{"formula": "trigonal BaSi2", "sg": "P-3m1, #164", "xc": "GAM", "remark": "doubtful", "ρλ figure of merit for basal-plane transport [10⁻¹⁶ Ω m²]": 11.07, "ρ0 × λ (∥ c) [10⁻¹⁶ Ω m²]": 28.67}
{"formula": "AgAl", "sg": "I41/amd", "xc": "r2SCAN-L", "volume per atom [Å³/atom]": 16.7, "experimental value": "AgAl (R-3m): volume 17.18 Å³/atom (diffraction)"}